Within PET-OMat-S (machine-learned potential), AlCo4W (F-43m, No. 216) (remark: without LO-TO splitting) is found to have a top optical phonon of 419 cm-1.
Sr3ZrTi2O9 (P4/mmm) was studied in MACE-MPA-0 (machine-learned potential) (remark: without LO-TO splitting), where its top optical phonon equals 801 cm-1.
An atomically thin sheet of aluminum chloride (+1% in-plane biaxial strain) was studied in DFT-PBE (remark: without LO-TO splitting), where its top optical phonon equals 467 cm-1.
Within MACE-MPA-0 (machine-learned potential), HfIn3N4 (Pm-3m, No. 221) (remark: without LO-TO splitting) is found to have a top optical phonon of 400 cm-1.
Al5As2P2Sb (R3m, No. 160) was studied in MACE-MPA-0+D3(BJ) (machine-learned potential) (remark: without LO-TO splitting), where its top optical phonon equals 457 cm-1.
Within MACE-MPA-0 (machine-learned potential), hexagonal lanthanum oxysulfide (P-3m1, No. 164) (remark: without LO-TO splitting) is found to have a top optical phonon of 374 cm-1.
Within PET-OMAD-S (machine-learned potential), ordered Sn0.375Si0.625 (Amm2, No. 38) (remark: without LO-TO splitting) is found to have a top optical phonon of 438 cm-1.
Al3As2Sb (I-4m2, No. 119) was studied in DFT-PBE (remark: without LO-TO splitting), where its top optical phonon equals 359 cm-1.
GeSi5C5Sn (Cm) was studied in PET-MAD-S 1.6 (machine-learned potential) (remark: without LO-TO splitting), where its top optical phonon equals 815 cm-1.
ordered W0.5Mo0.5Se2 (P-6m2, No. 187) (+1.6% biaxial strain parallel to (0001), zero out-of-plane strain) was studied in GFN1-xTB (tight binding) (remark: doubtful: it relaxed to a cell whose proportions differ from the given one's by over 8%; without LO-TO splitting), where its top optical phonon equals 298 cm-1.
Within DFT-PBE, ordered Ga0.5Al0.5Sb (P-4m2, No. 115) (under uniaxial strain of +1% in the [110] direction) (remark: without LO-TO splitting) is found to have a top optical phonon of 313 cm-1.
Within PBE+D3(BJ), InGaS2 (P-6m2) (remark: without LO-TO splitting) is found to have a top optical phonon of 332 cm-1.
hcp Zn (P63/mmc) (+2% uniaxial strain along [0001]) was studied in DFT-PBE (remark: without LO-TO splitting), where its top optical phonon equals 120 cm-1. In the lab, unstrained Zn (hcp, P63/mmc) shows a highest zone-centre phonon of 4.57 THz (80 K, Γ3+ mode).
rock-salt NaBr (Fm-3m) was studied in PET-OMat-S+D3(BJ) (machine-learned potential) (remark: without LO-TO splitting), where its top optical phonon equals 147 cm-1. In experiments on NaBr (Fm-3m), the highest zone-centre phonon is 135 cm⁻¹ (film, far-infrared transmission).
Within PBE+D3(BJ), cinnabar-type HgSe (P3221) (+2.25% biaxial strain in the (0001) plane) (remark: without LO-TO splitting) is found to have a top optical phonon of 212 cm-1. In the lab, unstrained HgSe (F-43m) shows a highest zone-centre phonon of 132 cm⁻¹ (far-infrared reflectivity).
B2Te5 (I4/m) was studied in DFT-PBEsol (remark: without LO-TO splitting), where its top optical phonon equals 631 cm-1.